First-principles data

We ran r²SCAN+rVV10 on the (0001) surface plane of uranyl difluoride (UO$_2$F$_2$) (space group R-3m) and found that its ionization energy is 9.14 eV. When Cd$_4$TeSe$_2$S(102) surface (space group I-42m) is calculated with r²SCAN+rVV10, the ionization energy is 5.87 eV. When AlGeSe(0001) surface (space group R-3m) is calculated with DFT (r2SCAN), the ionization energy is 4.56 eV. When BeSnSb$_2$(110) surface (space group I-42d) is calculated with r²SCAN+rVV10, the ionization energy is 4.73 eV. When HgTi(AsO$_4$)$_2$(10-1) surface (space group C2/m) is calculated with DFT (r2SCAN), the ionization energy is 8.14 eV. When tetragonal caesium azide(112) surface is calculated with DFT (r2SCAN), the ionization energy is 4.63 eV. When Pb$_3$GeO$_8$(121) surface (space group Immm) is calculated with DFT (r2SCAN), the ionization energy is 6.73 eV. We ran r²SCAN+rVV10 on the (111) surface plane of cesium tetrachloroaurate(III) (CsAuCl$_4$) (space group C2/c) and found that its ionization energy is 7.44 eV. We ran DFT (r2SCAN) on Sr$_2$Ca$_2$Bi$_2$O(001) surface (space group I4/mmm) and found that its ionization energy is 3.21 eV. When BiSbTe$_3$(001) surface (space group P2/m) is calculated with r²SCAN+rVV10, the ionization energy is 5.38 eV. When the (001) surface of Ag4TeS5 (space group P-1) is calculated with r²SCAN+rVV10, the ionization energy is 4.66 eV. We ran DFT (r2SCAN) on Ba$_3$GeO$_5$(101) surface (space group I4/mcm) and found that its ionization energy is 4.31 eV. We ran r²SCAN+rVV10 on the (001) surface of Cu2MgSnTe4 (space group I-42m) and found that its ionization energy is 4.94 eV. When orthorhombic Gd$_2$TiO$_5$(210) surface is calculated with r²SCAN+U, the ionization energy is 6.38 eV. When CeO2 (Fm-3m) is measured, the ionisation energy is 7.55 eV (film, (111) face, photoelectron spectroscopy). We ran DFT (r2SCAN) on cubic cerium(IV) oxide(111) surface and found that its ionization energy is 6.57 eV. When CuIn$_3$P$_2$S$_2$(001) surface (space group P-4m2) is calculated with r²SCAN+rVV10, the ionization energy is 6.29 eV.